* tin selenide [P2₁/m], sheet, 2-layer: HISS (remark: doubtful: the cells may differ in a second way, such as a distortion that only some of them made, so their differences needn't come from the stated change) ionization potential 4.9 eV [measured: SnSe (orthorhombic (GeS-type, Pnma)): ionisation energy = 4.92 eV ((100) face, XPS secondary cut-off)]